Simulation summary

Formula  Space group  Case  Method  Calculated energy band gap [eV]  expt.
Ba2ZrTiO6  Fm-3m  +1% biaxial strain in the (001) plane  PBE  2.36  unstrained Ba2ZrTiO6 (alloy, Pm-3m): band gap 3.3 eV (diffuse reflectance)
cubic KMnF3  -  -  PBE+U  3.96  -
H6 La1 O6 Y1  P-6  +2.4% equibiaxial strain in (0001), other strain components zero  MS2  3.97  -
La2AgPb  P4/mmm  at 6 GPa  PBEsol  0.00  -